{"compound": "BiO₂", "space_group": "F4̄3m", "method": "DFT (r2SCAN)", "incompressibility [GPa]": 104}
{"compound": "K₃Gd₃O₅NH", "space_group": "Cmc2₁", "method": "DFT (r2SCAN)", "mass density [g/cm^3]": 5.55, "decomposition energy ΔEd (compound minus competing phases) [meV per atom]": 28, "E_coh [eV/atom]": 5.18}
{"compound": "Y₂MnSi₄", "space_group": "Amm2", "method": "DFT (r2SCAN)", "modulus of elasticity in shear [GPa]": 58, "Young's modulus (Y) [GPa]": 141}
{"compound": "KTi₃Sn₂Sb₃", "space_group": "P6/mmm", "method": "hybrid DFT (HSE06)", "computed energy band gap [eV]": 0.0}
{"compound": "InRe₃N₆", "space_group": "P6₃22", "method": "DFT (r2SCAN)", "volume per atom [Å^3/atom]": 12}
{"compound": "BaCaCoN2", "space_group": "C2/m", "method": "DFT (r2SCAN)", "modulus of elasticity in shear [GPa]": 25, "Young's modulus (Y) [GPa]": 65}
{"compound": "Mo₁₅N₁₆", "space_group": "Cm", "system": "(100) surface", "method": "DFT (r2SCAN)", "E_surf [J/m2]": 2.3}
{"compound": "spinel CuAl₅S₈", "method": "r²SCAN+rVV10", "heat of formation [eV/atom]": -1.2}
{"compound": "Pt₂Br₃F₅", "space_group": "P2₁", "method": "rev-vdW-DF2", "mass density [g/cm^3]": 6.51, "decomposition energy ΔEd (compound minus competing phases) [meV per atom]": 27}
{"compound": "Be₂GeSiAs₄", "space_group": "P222₁", "system": "H interstitial", "method": "r²SCAN+rVV10", "relaxation volume of one H interstitial [Å3]": 4.4, "M_tot(host cell + one H atom) − M_tot(host cell) [μ_B]": 0.00}
{"compound": "Sc2GaAs", "space_group": "Cmcm", "system": "(101) surface", "method": "DFT (r2SCAN)", "E_surf [J/m2]": 1.0}
{"compound": "Zn₂SbBr₂", "space_group": "P2₁", "method": "DFT (r2SCAN)", "total magnetic moment per atom [μB per atom]": 0.0}
{"compound": "Li₂TiN₂", "space_group": "I4₁/acd", "method": "DFT (r2SCAN)", "total magnetic moment per atom [μB per atom]": 0.0}
{"compound": "GeS₂", "space_group": "P3̄c1", "method": "r²SCAN+D4", "volume per atom [Å^3/atom]": 21, "lab value": "GeS2 (I-42d): volume 22.88 Å³/atom (diffraction)"}
{"compound": "Rb₄SrCl₆", "space_group": "R3̄c", "method": "r²SCAN+rVV10", "heat of formation [eV/atom]": -2.5}
{"compound": "LiFeO₂", "space_group": "Cmc2₁", "method": "hybrid DFT (HSE06)", "total magnetic moment per atom [μB per atom]": 1.2}
{"compound": "WN₂", "space_group": "P6₄22", "method": "hybrid DFT (HSE06)", "heat of formation [eV/atom]": -0.1}
{"compound": "La7BiO12", "space_group": "R-3", "system": "(0001) surface", "method": "r²SCAN+rVV10", "remark": "about 1.0 eV more on a face of like energy", "ionization energy (IE) calculated with a semilocal XC functional [eV]": 3.16, "EA (semi-local DFT) [eV]": -0.10}
{"compound": "Li₃GaC₃", "space_group": "P3̄m1", "method": "r²SCAN+rVV10", "volume per atom [Å^3/atom]": 12}
{"compound": "ZrO(OH)₂", "space_group": "P2₁/c", "method": "DFT (r2SCAN)", "volume per atom [Å^3/atom]": 9}
{"compound": "CuHfRuNb₇O₂₁", "space_group": "P1", "method": "DFT (r2SCAN)", "volume per atom [Å^3/atom]": 11}
{"compound": "karrooite (MgTi₂O₅)", "method": "DFT (r2SCAN)", "volume per atom [Å^3/atom]": 11, "lab value": "volume 11.37 Å³/atom (diffraction)"}
{"compound": "InTe2", "space_group": "P-3m1", "method": "rev-vdW-DF2", "volume per atom [Å^3/atom]": 30}
{"compound": "LiMnO₂", "space_group": "I4₁/a", "method": "r²SCAN+U", "volume per atom [Å^3/atom]": 9, "lab value": "LiMnO2 (Pmmn): volume 9.17 Å³/atom (diffraction)"}